Be2 S1 Se1 Te2 Zn2 (P3m1) by PET-OMat-S (machine-learned potential) -> shear modulus (Hill average) 27.56 GPa, Young's modulus (Hill average) 70.78 GPa, elastic constant C11 86.42 GPa, elastic constant C12 40.49 GPa, elastic constant C13 28.29 GPa, elastic constant C33 128.6 GPa
InAu<sub>3</sub>Sb (P2/m, No. 10), +3% uniaxial deformation along [001], cell otherwise fixed by GGA-PBEsol -> mean distance to the nearest neighbour 2.793 Å, shortest distance from In to its first shell of neighbours 2.750 Å, longest distance from In to its first shell of neighbours 3.597 Å
VNbO4 (Cmmm) by revPBE -> volume 11 Å³ per atom
zinc-blende ZnS (F-43m) by GW (G₀W₀@PBE) -> calculated smallest direct gap 3.333 eV [experiment: band gap 3.54 eV (β, 300 K)]
Al<sub>6</sub>PAs<sub>5</sub> (P3m1, No. 156) by MACE-MPA-0 (machine-learned potential) (remark: without LO-TO splitting) -> top optical phonon 394 cm⁻¹
Gd2Ti6Fe8Ge3 (R-3m) by PBE+U -> volume 15 Å³ per atom
NaScSTe (R3m), R3m order with 33% unlike pairs by GGA-PBE -> volume 25 Å³ per atom
Cd2HgZnS4 (P3m1), +1.6% biaxial strain in the (0001) plane by PBE+D3(BJ) -> calculated band gap 0.6 eV
SrCa<sub>2</sub>P<sub>2</sub>O<sub>8</sub> (R-3m, No. 166), uniaxially strained by +2.4% along [0001] by r²SCAN -> energy relative to the unstrained cell 3.545 meV/atom, uniaxial stress, positive in tension 4.234 GPa
PbSiAs<sub>2</sub> (R3m, No. 160), 6 GPa by r2SCAN+D3(BJ) -> density 7.115 g/cm³, mean distance to the nearest neighbour 2.457 Å, shortest distance from As to its first shell of neighbours 2.288 Å, longest distance from As to its first shell of neighbours 2.296 Å, change in volume -22.20 %
Sn3SiC4 (P-43m), +1% biaxial strain in the (001) plane, other dimensions held by MS2 -> hole mass (harmonic mean over directions) 0.500 m_e
S1 Se1 Sn3 Te1 (C2) by GGA-PBE -> volume 29 Å³ per atom
TaHfCSi (R3m, No. 160) by PET-OMat-S (machine-learned potential) -> volume 15 Å³ per atom
Hg<sub>6</sub>S<sub>4</sub>SeTe (P3m1, No. 156) by GGA-PBEsol -> density 7.747 g/cm³, mean distance to the nearest neighbour 2.577 Å, lattice constant a 4.258 Å, lattice constant c 21.00 Å, mean distance from the Hg site to its 4 nearest neighbours 2.618 Å
NiCo<sub>2</sub>Cu (I4/mmm, No. 139) by SevenNet-l3i5 (machine-learned potential) -> bulk modulus 240 GPa
Ga<sub>3</sub>PAs<sub>2</sub> (Cm, No. 8) by rev-vdW-DF2 -> calculated smallest direct gap 0.403 eV
Ir<sub>4</sub>TaScLi<sub>2</sub> (R-3m, No. 166) by GGA-PBE -> density 14.18 g/cm³, mean distance to the nearest neighbour 2.643 Å, lattice constant a 4.378 Å, mean distance from the Ir site to its first shell of neighbours 2.783 Å
Ge<sub>9</sub>Sn<sub>2</sub>Si (Cm, No. 8), uniaxially strained by -0.75% along [001] by LDA -> density of states within about 0.4 eV of the Fermi level 0.055 states/eV per atom, energy relative to the unstrained cell 0.450 meV/atom, uniaxial stress, positive in tension -0.826 GPa
Sn<sub>2</sub>Sb<sub>2</sub>Te<sub>5</sub> (R3m, No. 160) by r2SCAN+rVV10 -> lattice constant a 4.339 Å, lattice constant c 54.84 Å, density 6.234 g/cm³, mean distance to the nearest neighbour 3.014 Å, shortest distance from Te to its first shell of neighbours 2.965 Å, longest distance from Te to its first shell of neighbours 3.368 Å
cubic TiPbO<sub>3</sub> by GGA-PBEsol -> volume 12 Å³ per atom [experiment: TiPbO3 (P4mm): volume 12.66 Å³/atom (90 K, diffraction)]
cubic perovskite AlYO<sub>3</sub> (Pm-3m, No. 221) by LAK -> hole mass (harmonic mean over directions) 0.764 m_e
Al<sub>3</sub>GaSe<sub>4</sub> (I-42m, No. 121), fixed GaAl<sub>3</sub>Te<sub>4</sub> cell by GGA-PBEsol -> calculated band gap 0.0 eV
ZnHgCdS<sub>3</sub> (P3m1, No. 156), (0001) plane strained biaxially by -1.2% by GGA-PBEsol (remark: without LO-TO splitting) -> top optical phonon 328 cm⁻¹
Pd<sub>2</sub>CaP<sub>2</sub> (I4/mmm, No. 139), (001) plane strained biaxially by +2% by PET-OMat-S (machine-learned potential) -> lowest optical phonon at the zone centre (negative if imaginary) 71.71 cm⁻¹